Calculations on rhombohedral cesium copper arsenide (Cs3Cu3As2) (R-3m) with hybrid DFT (HSE06) (remark: doubtful) yield an electron effective mass m* of 0.37 m₀.
With DFT (r2SCAN), we obtain for orthorhombic ordered Hg0.2Zn0.8Se0.8Te0.2 (Imm2) a heat of formation of -0.65 eV atom⁻¹.
Calculations on AsGaO2S (P4mm) with SevenNet-l3i5+D3(BJ) (machine-learned potential) yield a volume per atom of 14.5 Å^3/atom.
Measurements on Mg3NSb (Pm-3m) find a smallest direct gap of 1.3 eV (film, 295 K, optical absorption onset). Calculations on antiperovskite Mg3NSb with LAK yield a theoretical bandgap of 1.10 eV.
With WC, we obtain for WRuIrRh (Pmmm) a DOS within ~0.2 eV of EF of 0.491 states/eV per atom and an average vF of 5.478 10⁵ m/s.
With optB88-vdW, we obtain for monoclinic indium digermanate (In2Ge2O7) (P21/c) (remark: doubtful: it includes the strain energy of another functional's geometry) a heat of formation of -1.80 eV atom⁻¹.
With r2SCAN+rVV10, we obtain for trigonal PtTaS3Se (P3m1) (remark: without LO-TO splitting) a top zone-centre optical mode of 355 1/cm.
Calculations on Mg2Cd3S4Se (R3m) with mBJ yield a hole effective mass mh* harmonically averaged over directions of 0.630 m₀.
With AM05, we obtain for WC-type molybdenum mononitride a DOS within ~0.2 eV of EF of 0.523 states/eV per atom and an average vF of 6.519 10⁵ m/s.
With hybrid DFT (HSE06), we obtain for Ga4AlAs3N2 (C2) (at 16 GPa) a first-shell Ga bond distance (max.) of 1.938 Å and a relative volume variation of -11.02 %.
With DFT-PBEsol, we obtain for PbMg4TeS2Se2 (Cm) a static εr of 25.2.
With MEAM (force field), we obtain for L10 PtCo (under uniaxial strain of +1.2% in the [110] direction) a lowest optical-branch frequency at the BZ center (negative for an imaginary mode) of 172.4 1/cm.